{"formula": "Ta2O5", "sg": "Pmmn", "xc": "PBE", "volume [Å³/atom]": 14.2, "lab value": "Ta2O5 (Pmmm): volume 12.73 Å³/atom (diffraction)"}
{"formula": "B4N2AsP", "sg": "P1", "case": "+2% uniaxial strain parallel to [001]", "xc": "GFN1-xTB (tight binding)", "volume [Å³/atom]": 10.3}
{"formula": "Co4YLaP4", "sg": "C2/m", "case": "biaxially strained by +1% in the (001) plane", "xc": "PBE", "volume [Å³/atom]": 14.9}
{"formula": "monoclinic Na2CO3", "case": "biaxially strained by +2.4% in the (001) plane", "xc": "MACE-MPA-0 (machine-learned potential)", "volume [Å³/atom]": 12.5, "lab value": "unstrained Na2CO3 (C2/m): volume 11.56 Å³/atom (295 K, diffraction)"}
{"formula": "Pb3NBi", "sg": "Pm-3m", "xc": "r²SCAN", "volume [Å³/atom]": 26.4}
{"formula": "ZrWS3Se", "sg": "P3m1", "xc": "GFN1-xTB (tight binding)", "remark": "doubtful: it relaxed to a cell whose proportions differ from the given one's by over 8%", "volume [Å³/atom]": 19.4}
{"formula": "W2CaBaO8", "sg": "I-4", "case": "biaxially strained by -1% in the (001) plane", "xc": "PBEsol", "volume [Å³/atom]": 14.6}
{"formula": "In7P5As2", "sg": "C2", "case": "C2-ordered, unlike-pair fraction 43%", "xc": "GFN1-xTB (tight binding)", "volume [Å³/atom]": 27.0}
{"formula": "In4Fe6TbSi2", "sg": "P6/mmm", "xc": "PBE", "volume [Å³/atom]": 15.6}
{"formula": "SiBr4", "sg": "P21/c", "xc": "PET-MAD-S 1.6+D3(BJ) (machine-learned potential)", "volume [Å³/atom]": 33.2, "lab value": "volume 33.91 Å³/atom (147 K, diffraction)"}
{"formula": "SnO2", "sg": "P6222", "xc": "SevenNet-0 (machine-learned potential)", "volume [Å³/atom]": 23.4, "lab value": "SnO2 (P42/mnm): volume 11.92 Å³/atom (diffraction)"}
{"formula": "bct Sn", "sg": "I4/mmm", "case": "-1.2% uniaxial strain parallel to [100]", "xc": "AM05", "volume [Å³/atom]": 26.1, "lab value": "unstrained Sn (I4/mmm): volume 29.51 Å³/atom (diffraction)"}
{"formula": "Cu3GeTe", "sg": "Pmmm", "xc": "PET-OMAD-S (machine-learned potential)", "volume [Å³/atom]": 18.4}
{"formula": "GaScN2", "sg": "R-3m", "xc": "SCAN", "volume [Å³/atom]": 10.4}
{"formula": "2H-AlCuO2", "sg": "P6_3/mmc", "xc": "rigid-ion Morse (force field)", "volume [Å³/atom]": 9.8, "lab value": "volume 9.99 Å³/atom (diffraction)"}
{"formula": "Fe4Ba2S3Se3", "sg": "Amm2", "xc": "PBEsol", "remark": "doubtful", "volume [Å³/atom]": 20.3}
{"formula": "ZnCdMg2S4", "sg": "I-42m", "case": "biaxially strained by +2.4% in the (001) plane", "xc": "LDA", "volume [Å³/atom]": 22.1}
{"formula": "Pd6FeMn", "sg": "P4/mmm", "xc": "PBE", "volume [Å³/atom]": 14.9}
{"formula": "B31 NiSi", "case": "biaxially strained by -1% in the (001) plane", "xc": "GFN1-xTB (tight binding)", "remark": "doubtful: it relaxed to a cell whose proportions differ from the given one's by over 8%", "volume [Å³/atom]": 13.8, "lab value": "unstrained NiSi (Pnma): volume 12.15 Å³/atom (diffraction)"}
{"formula": "NbWMo2", "sg": "Pm", "case": "+2% biaxial strain in the (001) plane", "xc": "PET-OMAD-S (machine-learned potential)", "volume [Å³/atom]": 16.2}
{"formula": "Al7N2P3As2", "sg": "Imm2", "xc": "GFN1-xTB (tight binding)", "volume [Å³/atom]": 18.5}
{"formula": "Zn3MgO4", "sg": "P3m1", "case": "biaxially strained by -1% in the (0001) plane", "xc": "PET-MAD-S 1.6 (machine-learned potential)", "volume [Å³/atom]": 11.7}
{"formula": "Cs2Ni2Cl3I3", "sg": "Cm", "case": "-1% uniaxial strain along [001]", "xc": "CHGNet 0.3.0+D3(BJ) (machine-learned potential)", "volume [Å³/atom]": 31.4}
{"formula": "TiHfO4", "sg": "Pmn2_1", "case": "-1.5% uniaxial strain parallel to [010]", "xc": "PBEsol", "volume [Å³/atom]": 18.5}